First-principles data

rock-salt AgCl (space group Fm-3m), +0.75% uniaxial strain along [110]; PBEsol+D3; strain energy 0.044 meV/atom; uniaxial normal stress (compression negative) 0.166 GPa
cubic HfO2; DFT-PBE (remark: without LO-TO splitting); maximum zone-center phonon frequency (no LO-TO splitting) 573 cm^-1 [experimental value: HfO2 (P21/c): highest zone-centre phonon 773 cm⁻¹ (Raman scattering)]
LiBeP (space group #129), (001) plane strained biaxially by +1%; DFT-PBE; strain perpendicular to the (001) plane -0.422 %
Mg4ZnO5 (space group #71); DFT-PBE (remark: doubtful); lowest optical phonon frequency at Γ (imaginary shown as negative) 117.0 cm^-1
zinc blende SiGe (space group #216); DFT (LDA); calculated lowest direct band-gap energy E_dir 1.081 eV
Ag5HgSbO6 (space group #163); DFT-r2SCAN; cell volume per atom 15 Å^3/atom
IrTe2 (space group #164), (11-20) plane strained biaxially by -0.75%; rev-vdW-DF2; electronic density of states near the Fermi level (within about 0.2 eV) 0.652 states/eV per atom; average band velocity magnitude at EF 5.115 10⁵ m/s; strain energy 0.735 meV/atom; direction-averaged in-plane stress σip (positive for tension) -0.693 GPa
TiSiC2 (space group #160); DFT-PBEsol; ΔHf -0.1 eV per atom
VNbSe4 (space group #14), spins antiparallel between neighbouring (001) planes; HSEsol; highest spin magnetic moment among all atomic sites 1.635 μB
InGaO3 (space group #148), -2.4% uniaxial strain parallel to [1-100]; revPBE; electron band mass 0.18 m_e
Ti2I3Br3 (space group #6); PBE+D3(BJ); ⟨d⟩ from the Ti site to its 8 NNs 2.761 angstrom
TaZrTiS6, sheet; PW91; work function φ 5.5 eV
PtNi3Ge2Si2 (space group #6); DFT-PBE (remark: doubtful: it includes the strain energy of another functional's geometry); ΔHf -0.4 eV per atom
NaBS2 (space group P21/c), +2.25% biaxial strain in the (001) plane; DFT-PBEsol; harmonic average of the effective mass of holes over crystal directions 0.747 m_e; strain energy 2.604 meV/atom; direction-averaged in-plane stress σip (positive for tension) 0.844 GPa
LaMnBiO (space group P4/nmm), at 4 GPa; optB88-vdW+U; magnetic moment per atom 0.0 μB per atom
MnZnO2 (space group #187); DFT-PBEsol (remark: not the ground state); length of lattice vector a 3.551 angstrom; length of lattice vector c 4.369 angstrom; calculated density 5.301 g/cm³; avg. NN distance rNN 2.050 angstrom
WIrCoAl (space group #99); DFT-PBE; calculated band gap Eg 0.0 eV
Se (space group #51); DFT-PBEsol (remark: doubtful); average band velocity magnitude at EF 11.53 10⁵ m/s
HgI (space group #186); DFT (LDA) (remark: doubtful: it includes the strain energy of another functional's geometry); energy difference ΔE with respect to the I4/mmm phase 286.1 meV/atom
CuO (space group #64), (001) plane strained biaxially by -1.2%; r2SCAN+rVV10; electronic density of states near the Fermi level (within about 0.2 eV) 0.658 states/eV per atom
Ga2PAs (space group #216); DFT-PBEsol; cell volume per atom 21 Å^3/atom
simple cubic Sn, at 2 GPa; SCAN; electronic density of states near the Fermi level (within about 0.2 eV) 0.520 states/eV per atom; average band velocity magnitude at EF 13.90 10⁵ m/s
Sb2SeTe2 (space group #160), +2% uniaxial strain parallel to [11-20]; r2SCAN+rVV10 (remark: doubtful: the k-points may have missed a band edge, or a crossing of bands); calculated band gap Eg 0.5 eV [experimental value: unstrained Sb2SeTe2 (alloy, R-3m): band gap 0.38 eV (4.2 K, infrared transmission)]
thiospinel CuIr2S4 (space group #227); DFT-PBE (remark: doubtful); electronic density of states near the Fermi level (within about 0.4 eV) 0.507 states/eV per atom
zinc blende AlAs, at 6 GPa; PBE+D3(BJ); static εr 11 [experimental value: AlAs (zincblende, F-43m) at ambient pressure: static permittivity 10.06]
Sc4HfGeSi2O14 (space group #8); DFT-PBEsol; electron band mass 2.32 m_e
Mg2CdZnO4 (space group #6), (001) plane strained biaxially by -1.6%; DFT-PBE; strain energy 3.307 meV/atom; direction-averaged in-plane stress σip (positive for tension) -2.403 GPa
PbZnSe2 (space group #166), (0001) plane strained biaxially by -2.4%; DFT-PBEsol; lowest optical phonon frequency at Γ (imaginary shown as negative) 31.83 cm^-1
Sn4S5Se3, 2D form, uniaxial strain εyy = +1%, y in-plane and ⊥ shortest lattice vector; HSEsol; calculated lowest direct band-gap energy E_dir 1.722 eV
PdCoSi2 (space group #99); DFT-PBE; cell volume per atom 13 Å^3/atom
BaSrHf2O6 (space group #25), +3.6% uniaxial strain parallel to [001]; DFT-PBE; cell volume per atom 15 Å^3/atom
LaScO3 (space group P3m1), at 4.5 GPa; DFT-r2SCAN; volumetric change -3.368 %